First-principles data

- NaAlSe2 [I-42d, no. 122], (1 1 0)-oriented surface, 9.4 Å thin film: HSE06 hybrid DFT computed minimum direct band gap 3.705 eV
- CaCuBi, (110)-oriented film, approx. thickness 9 Å, Mg instead of the outermost Ca: HSEsol computed minimum direct band gap 0.272 eV
- Ba2Y2Ge2O [I4/mmm, no. 139], (1 0 0)-oriented surface, 4.6 Å thin film: HISS computed minimum direct band gap 0.158 eV
- GaCl [C2/m, no. 12]: r²SCAN+D4 computed minimum direct band gap 0.910 eV
- YRhAu2 [I-4m2, no. 119], (1 0 0)-oriented surface, 8.3 Å thin film: HSE06 hybrid DFT (remark: doubtful: the gap is so narrow that the bands may be crossed or inverted) computed minimum direct band gap 0.059 eV
- Mg3MoN4 [C2/m, no. 12]: HISS computed minimum direct band gap 3.958 eV
- Ba2MgS2I2 [I4/mmm, no. 139], (1 0 0)-oriented surface, 12.4 Å thin film: HSE06 hybrid DFT computed minimum direct band gap 3.358 eV
- honeycomb Li2IrO3, (0 1 0)-oriented surface, 12.6 Å thin film: HISS+SOC computed minimum direct band gap 1.488 eV [expt.: bulk Li2IrO3 (C2/m): band gap = 0.34 eV (optical conductivity onset)]
- ScInSe2 [R3m, no. 160], (11-20)-oriented surface, 5.7 Å thin film: HISS+SOC computed minimum direct band gap 1.925 eV
- Ca3SnSe4 [P4/mmm, no. 123], (1 1 0)-oriented surface, 5.9 Å thin film: HSE03 computed minimum direct band gap 2.148 eV
- LaSbP2 [Cm, no. 8], (0 1 0)-oriented surface, 11.9 Å thin film: r2SCAN meta-GGA (remark: doubtful: the cells may differ in a second way, such as a distortion that only some of them made, so their differences needn't come from the stated change) computed minimum direct band gap 0.312 eV
- Ca4PBr5 [C2/m, no. 12], (0 1 0)-oriented surface, 6.2 Å thin film: MGGAC computed minimum direct band gap 1.859 eV